Simulation summary

Formula & Space group & Case & Method & Remark & Volume per atom [Å3/atom] & lab value \\
\hline
monteponite (CdO) & - & under biaxial strain of +0.8% in the (001) plane & r2SCAN & - & 13 & unstrained CdO (Fm-3m): volume = 12.95 Å³/atom (diffraction) \\
Ge₃ZrO₈ & P-42m, No. 111 & - & PBEsol & - & 10 & - \\
Rh₅Ta & Cmmm, No. 65 & under biaxial strain of -0.5% in the (010) plane & r2SCAN & - & 14 & - \\
Ni₃CoSi₄ & Pmc2₁, No. 26 & under biaxial strain of -4.5% in the (001) plane & r2SCAN & - & 11 & - \\
C₄H₅N₃Se & P-1, No. 2 & at p = 1.5 GPa & PET-OMat-S+D3(BJ) (machine-learned potential) & - & 10 & - \\
GaNiTa & P-62m, No. 189 & under biaxial strain of -1% in the (0001) plane & r2SCAN & - & 14 & - \\
CdHgBe2S4 & I-42m & - & PBEsol & - & 19 & - \\
TiCdBaSe₄ & P2₁/m, No. 11 & - & MACE-MPA-0 (machine-learned potential) & doubtful: it relaxed to a cell whose proportions differ from the given one's by over 8% & 32 & - \\
Zn₂TlKP₂ & P-3m1, No. 164 & - & PBEsol & - & 23 & - \\
ZrCaSiGeO₇ & P1, No. 1 & under biaxial strain of -1.6% in the (001) plane & PBEsol & - & 13 & - \\
ordered BaMg₀.₇₅Zn₀.₂₅ & P4/mmm, No. 123 & - & r2SCAN & - & 40 & - \\
Mn₂CeBaO₆ & P4/mmm, No. 123 & - & SevenNet-l3i5 (machine-learned potential) & - & 12 & - \\